[DFT-r2SCAN] NaBeP [No. 194]: calculated band gap = 1.79 eV
[MACE-MPA-0 (machine-learned potential)] URhIn [No. 189], +1.5% biaxial strain in the (0001) plane: volume = 21.1 Å³ per atom
[MACE-MPA-0 (machine-learned potential)] ScSbRu2O6 [No. 12]: shear modulus (Hill average) = 54.66 GPa, Young's modulus (Hill average) = 149.4 GPa, Poisson's ratio (Hill average) = 0.366, longitudinal speed of sound in a polycrystal = 6.308 km/s, transverse speed of sound in a polycrystal = 2.896 km/s, elastic Debye temperature = 426.2 K
[HSE06+D3] C34H44 [P-1], at 1.5 GPa: longest distance from H to its first shell of neighbours = 1.097 Å, change in volume = -8.877 %
[DFT-HSE06] delafossite copper gallium oxide [No. 166]: volume = 11.0 Å³ per atom [expt.: volume 11.32 Å³/atom (diffraction)]
[PBEsol+SOC] WNi7 [No. 225]: density of states within about 0.2 eV of the Fermi level = 1.139 states/eV per atom, largest spin moment on one atom = 0.269 μB, largest orbital moment on one atom, in size = 0.033 μB
[r2SCAN-L] ScCu4Sn [No. 216]: volume = 14.8 Å³ per atom
[DFT-HSE06] V6CoPd [No. 200]: calculated band gap = 0.00 eV
[HISS] La8Al2Sb2SeS3 [No. 12]: density of states within about 0.4 eV of the Fermi level = 0.349 states/eV per atom
[DFT-r2SCAN] Sn2Hg2SeTe3 [No. 139]: formation energy = -0.18 eV per atom
[DFT-HSE06] cobalt disilicide [No. 12], on the lattice of CoGe2: calculated band gap = 0.00 eV
[SOGGA] Sr2MnNbO6 [No. 225], started as I4/mmm: net magnetic moment = 0.20 μB per atom